{"formula": "monoclinic ordered W₀.₇₅Mo₀.₂₅O₃", "sg": "Cm", "case": "at 2.5 GPa", "xc": "DFT-PBEsol", "V/N [Å³/atom]": 13.8}
{"formula": "hexagonal yttrium disilicide", "sg": "P6/mmm", "case": "+1% biaxial strain in the (0001) plane", "xc": "PET-OMAD-S (machine-learned potential)", "remark": "without LO-TO splitting", "highest Γ-point phonon frequency [1/cm]": 395}
{"formula": "orthorhombic ZrSi₃O₈", "sg": "Fmm2", "case": "+3% biaxial strain in the (100) plane, other dimensions held", "xc": "DFT-PBEsol", "electron effective mass [mₑ]": 0.85}
{"formula": "cubic lithium bismuthide", "sg": "Fm3̄m", "xc": "revPBE", "remark": "without LO-TO splitting", "highest Γ-point phonon frequency [1/cm]": 301}
{"formula": "orthorhombic NbZr₃N₄", "sg": "Cmmm", "case": "+4.5% shear strain between [001] and [100]", "xc": "LAK", "calculated bandgap [eV]": 0.00}
{"formula": "chromium(III) chloride", "case": "2D form, +3% biaxial strain in its plane", "xc": "DFT-PBE", "ionisation energy [eV]": 6.83}
{"formula": "orthorhombic SbBiO₄", "sg": "Cmcm", "xc": "hybrid DFT (HSE06)", "calculated minimum direct band gap [eV]": 3.756}
{"formula": "cubic KP₂", "sg": "Fd3̄m", "xc": "DFT-PBEsol", "V/N [Å³/atom]": 19.4}
{"formula": "galena (PbS)", "sg": "Fm-3m", "case": "started as Pmmn", "experiment": "bulk modulus 52 GPa", "xc": "DFT-PBE", "bulk modulus [GPa]": 51}
{"formula": "cristobalite-type BPO4", "sg": "I-4", "case": "+0.5% uniaxial strain along [100]", "xc": "PBE+D3(BJ)", "ΔE vs. the undeformed cell [meV per atom]": 0.088, "σ (uniaxial, tension positive) [GPa]": 0.547}
{"formula": "ilmenite-type manganese metastannate", "sg": "R3̄", "case": "-1.5% biaxial strain in the (0001) plane", "experiment": "unstrained MnSnO3 (R-3): a = 5.359, c = 14.505 Å (diffraction)", "xc": "DFT-PBE", "lattice parameter along the a axis [Å]": 5.338, "c-axis lattice parameter [Å]": 14.88, "calculated density [g cm⁻³]": 6.016, "mean nearest-neighbour distance [Å]": 2.072, "min. Sn–1NN distance [Å]": 2.063, "maximum first-shell Sn–neighbour separation r_max [Å]": 2.150}
{"formula": "ordered In₀.₅Ga₀.₅S", "case": "2D form, -1% biaxial strain in its plane", "xc": "HSEsol", "remark": "doubtful", "ionisation energy [eV]": 6.86}
{"formula": "trigonal ordered ZnS₀.₂₅Se₀.₅Te₀.₂₅", "sg": "P3m1", "xc": "PET-MAD-S 1.6 (machine-learned potential)", "V/N [Å³/atom]": 23.4}
{"formula": "tetragonal KCoMnAs₂", "sg": "I4̄m2", "xc": "DFT-PBE", "remark": "doubtful", "net spin moment [μB/atom]": 0.29}
{"formula": "rhombohedral ordered Sc₀.₆₂₅Al₀.₃₇₅N", "sg": "R3̄m", "case": "-4.5% uniaxial strain along [1-100]", "xc": "DFT (r2SCAN)", "lattice parameter along the a axis [Å]": 2.986, "c-axis lattice parameter [Å]": 60.38, "calculated density [g cm⁻³]": 4.337, "mean nearest-neighbour distance [Å]": 2.073, "min. Sc–1NN distance [Å]": 2.164, "maximum first-shell Sc–neighbour separation r_max [Å]": 2.222}
{"formula": "monoclinic PbCdSn₂S₄", "sg": "C2/m", "case": "-1.5% biaxial strain in the (100) plane", "xc": "DFT-PBEsol", "calculated bandgap [eV]": 0.22}
{"formula": "gallium selenide", "case": "2D form", "xc": "WC", "electron affinity (EA) [eV]": 3.81}
{"formula": "cubic CsGeI3", "sg": "Pm-3m", "xc": "SCAN", "direction-averaged hole mass mh (harmonic mean) [mₑ]": 0.043}
{"formula": "monoclinic HfCoNiSi₂", "sg": "C2", "xc": "DFT-PBEsol", "remark": "doubtful: it includes the strain energy of another functional's geometry", "ΔHf [eV/atom]": -0.79}
{"formula": "GaAlP2", "sg": "P-4m2", "case": "+3% uniaxial strain along [100], other dimensions held", "xc": "GFN1-xTB (tight binding)", "ΔE vs. the undeformed cell [meV per atom]": 7.406, "σ (uniaxial, tension positive) [GPa]": 3.518}
{"formula": "cubic Ni₄Al₃Pt", "sg": "Im3̄m", "xc": "DFT (r2SCAN)", "density of states N(E) averaged over approximately EF ± 0.2 eV [states/eV per atom]": 0.486, "C11 [GPa]": 197.8, "C12 [GPa]": 197.5, "C44 [GPa]": 154.9}
{"formula": "hexagonal silica", "sg": "P6₄22", "experiment": "volume 13.23 Å³/atom (diffraction)", "xc": "PET-OMat-S (machine-learned potential)", "V/N [Å³/atom]": 14.0}
{"formula": "rhombohedral Rb₂Cs₂PBr", "sg": "R3̄m", "xc": "PET-MAD-S 1.6 (machine-learned potential)", "V/N [Å³/atom]": 49.1}
{"formula": "monoclinic GaAlS₃", "sg": "Cm", "xc": "MACE-MPA-0 (machine-learned potential)", "V/N [Å³/atom]": 19.6}